Simulation summary

1. AlB3N4 [Imm2]: r2SCAN+D3(BJ) calculated band gap 2.9 eV
2. trigonal MgO3Zn2 [P3m1], +3% biaxial strain in the (0001) plane, other dimensions held: GGA-PBE calculated band gap 1.2 eV [experiment: MgO3Zn2 (alloy, P63mc): band gap 3.99 eV (film, optical transmission)]
3. monoclinic GeSi [Cm]: MS2 calculated band gap 0.9 eV [experiment: Si0.5Ge0.5 (alloy, amorphous): optical gap 1.43 eV (film, hydrogenated a-Si,Ge:H, about 50 at.% Ge, magnetron sputtered, Tauc plot)]
4. paraelectric LiNbO3: HSE06@PBE calculated band gap 4.5 eV [experiment: LiNbO3 (R3c): band gap 3.76 eV (powder, diffuse reflectance)]
5. trigonal AlGaN2 [P3m1], +2% biaxial strain in the (0001) plane, other dimensions held: GW (G₀W₀@PBE) calculated band gap 3.6 eV
6. trigonal N2PbZr [P3m1], at 3 GPa: r2SCAN+rVV10 calculated band gap 0.9 eV
7. rhombohedral CGeNb2 [R-3m]: DFT-LDA calculated band gap 0.0 eV [experiment: CGeNb2 (P63/mmc): band gap 0 eV (a metal, no gap)]
8. monoclinic B8FeV [P2/m]: GGA-PBE calculated band gap 0.0 eV